DFT results

We ran LDA on Sc₄Sb₃AsO₁₂ in No. 160 (remark: doubtful: it includes the strain energy of another functional's geometry) and found that its alloy formation enthalpy from the R3m parent compounds ScAsO₃ and ScSbO₃ is 1.988 meV/atom.
When a (001)-oriented CaIn₃Bi₂ surface in No. 15 (film thickness 8.9 Å) is calculated with GGA-PBEsol (remark: doubtful: the cells may differ in a second way, such as a distortion that only some of them made, so their differences needn't come from the stated change), the density of states N(E) averaged over approximately EF ± 0.2 eV is 0.346 states/eV per atom.
When a (100)-oriented MgNi₂P₂ surface in No. 139 (film thickness 7.6 Å) is calculated with LDA, the density of states N(E) averaged over approximately EF ± 0.2 eV is 0.467 states/eV per atom.
We ran GGA-PBEsol on La₃Mn₂Sb₃O₁₄ in No. 166 and found that its calculated E_LUMO − E_HOMO is 0.000 eV.
When the (110) surface of Pt3Ni5 in P4/mmm (7.5 Å film) is calculated with r²SCAN (remark: doubtful), the surface energy per unit area is 2.3 J/m².
When the point defect In_Al× (site 1 of 2) in InAl₄N₅ in No. 44 (50-atom supercell) is calculated with HSE, the calculated largest gap near EF is 3.329 eV and the calculated E_LUMO − E_HOMO is 3.329 eV. Experimentally, Al0.8In0.2N (alloy, P63mc) has a band gap of 4.24 eV (film, along c, 300 K, spectroscopic ellipsometry).
When Lu₂Ni₂In in No. 127 is calculated with r²SCAN, the density of states N(E) averaged over approximately EF ± 0.4 eV is 0.646 states/eV per atom.
When the point defect Ti_Y in Y₂Sc₆O in No. 225 (1 out of 8) is calculated with LDA (remark: doubtful: it includes the strain energy of another functional's geometry), the substitution energy E_sub is 0.2 eV.
When a (110)-oriented RuIr₄ surface in No. 87 (film thickness 17.1 Å) is calculated with r²SCAN, the surface energy per unit area is 3.4 J/m².
We ran optB88-vdW on a (111) slab of ceria (CeO₂) in No. 225 (film thickness 9.3 Å) and found that its E_vac − E_CBM is 5.3 eV. Experiment gives CeO2 (Fm-3m) an electron affinity of 4 eV (from conduction band minimum versus vacuum).
When Cs₅CuBi₂ in No. 166 is calculated with PET-OMat-S (machine-learned potential), the average volume per atom is 49 Å^3/atom.
We ran HSE on the point defect Hf_V in Mg₃V₂O₈ in No. 64 (1 out of 4) (remark: doubtful: it includes the strain energy of another functional's geometry) and found that its substitution energy E_sub is 1.0 eV.
We ran r²SCAN on a (10-10)-oriented Y₆MoSb₂ surface in No. 189 (film thickness 14.0 Å) and found that its density of states N(E) averaged over approximately EF ± 0.2 eV is 0.723 states/eV per atom.
We ran GGA-PBEsol on Br substituting for S in La8AsTe4S3 in R-3m (1 in 6) and found that its substitution energy E_sub is 1.5 eV.
When NbW₃S₇Te in No. 156 is calculated with r2SCAN+D3(BJ), the lattice parameter along the a axis is 3.249 Å and the lattice parameter c is 25.09 Å.
When the (11-20) surface of PbSnTe2 in R3m (8.8 Å film) is calculated with r²SCAN, the surface energy per unit area is 0.3 J/m².
When AlB₃N₄ in No. 215 is calculated with r²SCAN, the lattice parameter along the a axis is 3.823 Å.
When a (100)-oriented film of PdAg₃ (~12 Å thick ({0001} of the parent hexagonal lattice)) is calculated with HSE, the density of states N(E) averaged over approximately EF ± 0.2 eV is 0.202 states/eV per atom.
We ran OFR2 on the point defect Si_Al in Sr₃Al₂SnO₉ in No. 164 (16.7% Si substitution) (remark: doubtful: the average over energy may be far from the value at the Fermi level itself, and can even change the other way) and found that its density of states N(E) averaged over approximately EF ± 0.4 eV is 0.501 states/eV per atom.
When wolframite-type ScTaO4 in P2/c is calculated with HSE, the calculated largest gap near EF is 5.793 eV and the calculated E_LUMO − E_HOMO is 5.793 eV.
We ran GGA-PBEsol on the point defect V_H× in SrNiH₆ in No. 166 (32-atom supercell) and found that its calculated E_LUMO − E_HOMO is 0.000 eV.
When the point defect K_Sr in SrPtAs in No. 109 (1 out of 10) is calculated with GGA-PBEsol, the substitution energy E_sub is 2.1 eV.
When Cu₄PdO₈ in No. 216 is calculated with HSE (remark: doubtful), the ΔHf is 0.0 eV per atom.
We ran GGA-PBEsol on the point defect Mn_Fe in HfFe₄Al₈ in No. 139 (25% Mn substitution) and found that its density of states N(E) averaged over approximately EF ± 0.4 eV is 0.608 states/eV per atom, its spin polarization ratio near the Fermi energy is -12.17 %, its M_tot per cell is 5.043 Bohr magnetons and its maximum site-projected spin moment is 1.583 Bohr magnetons.
When AgAlSSe in Cc is calculated with GGA-PBEsol, the mean electronic dielectric constant ε∞ is 6.719 and the orientationally averaged refractive index in the long-wavelength limit is 2.592.
We ran PET-OMat-S (machine-learned potential) on the point defect V_Au× (12-fold site) in LaAu₉Zn₃ in No. 2 (26-atom supercell, elemental reference states) and found that its E_f is 0.6 eV.
We ran r²SCAN on Ba₃Nb₂S₇ in No. 139 and found that its density of states N(E) averaged over approximately EF ± 0.4 eV is 0.261 states/eV per atom.
We ran HSE06+D3 on a sheet of Hf3Zr2S9Te in Cm (2 layers) (remark: doubtful) and found that its E_vac − E_CBM is 4.9 eV.
We ran BLYP on the point defect Hf_Lu in Sr₂LuBiO₆ in No. 12 (1 out of 4) (remark: doubtful) and found that its M_tot per cell is 0.325 Bohr magnetons and its maximum site-projected spin moment is 0.031 Bohr magnetons.
We ran HSE on a (11-20)-oriented InGaAlAs₃ surface in No. 156 (film thickness 6.2 Å) and found that its IP is 5.5 eV.
We ran HSE on the point defect Liᵢ× in Ba₂MgP₂ in No. 72 (30-atom supercell) and found that its calculated largest gap near EF is 1.478 eV and its calculated E_LUMO − E_HOMO is 0.000 eV.
When the point defect Hf_Ti (next to 3 C) in Ti₅Al₂C₂N in No. 166 (1 out of 20) is calculated with MACE-MPA-0 (machine-learned potential), the substitution energy E_sub is 0.4 eV.